MnRh (Pmma); PBEsol+SOC (remark: not the ground state; doubtful); calculated E_gap: 0.00 eV
Ti2MoRh (Fm-3m); DFT-LDA; near-Fermi-level density of states (DOS, window half-width ≈ 0.4 eV): 0.821 states/eV per atom
Mg5HgS4Te2 (P3m1); HSE06 hybrid DFT; formation energy: -1.11 eV per atom
MgAgHg2Te4 (Ama2); DFT (PBEsol); θD from elastic constants: 125.4 K
InBN2 (P3m1); WC; cell volume per atom: 10.4 Å³/atom
In2Ga5As6Sb (R3m); r2SCAN meta-GGA; unit cell dimension a: 4.146 Å; c lattice constant: 71.26 Å; density: 5.397 g/cm^3; mean nearest-neighbour distance: 2.486 Å
potassium monouranate (I4/mmm); DFT (PBEsol); total (electronic + ionic) dielectric constant: 12.9
WNi8 (I4/mmm), uniaxial [100] strain of +2.4%; PET-OMat-S (machine-learned potential); energy difference ΔE with respect to the unstrained lattice: 4.699 meV atom⁻¹; uniaxial normal stress (compression negative): 5.330 GPa
GaAlBAs3 (Cm); HSE03; calculated lowest direct bandgap: 1.553 eV; harmonic average of the effective mass of holes over crystal directions: 0.203 mₑ
Al4P3Sb (P-4m2), with the lattice vectors of Al4As3Sb; HSE06 hybrid DFT; calculated E_gap: 1.52 eV
Pb2Cd2SnSe5 (R3m), R3m order with 12% unlike pairs; DFT (PBEsol); energy relative to the R-3m ordering with 0% unlike pairs: -1.985 meV atom⁻¹
Ce2O2S (P-3m1); DFT (PBEsol); unit cell dimension a: 3.907 Å; c lattice constant: 6.684 Å; density: 6.471 g/cm^3; mean nearest-neighbour distance: 2.454 Å; smallest first-neighbour distance of sulfur: 2.925 Å; maximum distance from S to its first-shell neighbors: 2.925 Å; vs measured: a = 4.001, c = 6.888 Å (trigonal oxysulphide, 0.072 K, neutron powder diffraction), density = 6 g/cm³ (293 K)
MgNbOsAl (F-43m); N12 (remark: without LO-TO splitting); highest phonon wavenumber at q = 0 (without LO–TO splitting): 374 cm⁻¹
BeCN2 (I-42d), +1.5% biaxial strain in the (001) plane; DFT (PBEsol); electron effective mass m*: 0.92 mₑ
La5KS8 (I-4); r2SCAN meta-GGA; formation energy: -2.44 eV per atom
IrPt5Cu4 (P4/mmm); DFT (PBEsol); bulk elastic modulus: 243 GPa
CdAg3 (C2/m); SOGGA; cell volume per atom: 17.1 Å³/atom
NbLi7 (Fm-3m); HSE06 hybrid DFT (remark: doubtful: a missing or small moment may come from starting with too little spin, or none); near-Fermi-level density of states (DOS, window half-width ≈ 0.2 eV): 1.193 states/eV per atom
LaCN2Cl (P21/m); MACE-MPA-0 (machine-learned potential); cell volume per atom: 16.0 Å³/atom; vs measured: volume = 15.92 Å³/atom (diffraction)
BaLuCuNiO5 (P4mm); r2SCAN meta-GGA; near-Fermi-level density of states (DOS, window half-width ≈ 0.2 eV): 0.409 states/eV per atom
Cs2BaClI3 (Immm); DFT (PBEsol); calculated E_gap: 3.77 eV
niobium(IV) selenide (P63/mmc), (0001)-plane biaxial strain: -1%; r2SCAN+D3(BJ); near-Fermi-level density of states (DOS, window half-width ≈ 0.4 eV): 0.587 states/eV per atom; energy difference ΔE with respect to the unstrained lattice: 2.357 meV atom⁻¹; mean in-plane stress (negative in compression): -1.764 GPa
Au2Cu2SnBi (Fmm2); v2-sregTM; near-Fermi-level density of states (DOS, window half-width ≈ 0.4 eV): 0.339 states/eV per atom
Ga4AlAs2Sb3 (Imm2), +2% biaxial strain in the (100) plane; HSE06 hybrid DFT; cell volume per atom: 27.2 Å³/atom
Ba2AlO4 (I4/mmm); BEEF-vdW; bulk elastic modulus: 85 GPa
Sn3GeS4Se4 (P2/m); PET-MAD-S 1.6+D3(BJ) (machine-learned potential); cell volume per atom: 23.8 Å³/atom
Pt8Cu (I4/mmm); HISS; cell volume per atom: 14.7 Å³/atom
RbTiBr3 (P63/mmc); MN15-L; near-Fermi-level density of states (DOS, window half-width ≈ 0.2 eV): 0.452 states/eV per atom; spin polarisation of the electronic states near the Fermi level: 100 %; maximum local spin moment: 1.549 μB
Rb2CdTiO4 (I-4); r2SCAN+D3(BJ) (remark: doubtful); harmonic average of the effective mass of holes over crystal directions: 3.415 mₑ
CeSn (Pm-3m); BLYP (remark: doubtful: it includes the strain energy of another functional's geometry); formation energy: -0.37 eV per atom
In5P3Sb2 (Imm2), (001)-plane biaxial strain: +3%; GAM; energy difference ΔE with respect to the unstrained lattice: 11.04 meV atom⁻¹; mean in-plane stress (negative in compression): 1.873 GPa
RhCo7 (P-6m2), (11-20)-plane biaxial strain: +2.4%; r2SCAN meta-GGA; unit cell dimension a: 5.107 Å; c lattice constant: 4.157 Å; density: 9.329 g/cm^3; mean nearest-neighbour distance: 2.456 Å; smallest first-neighbour distance of rhodium: 2.469 Å; maximum distance from Rh to its first-shell neighbors: 2.569 Å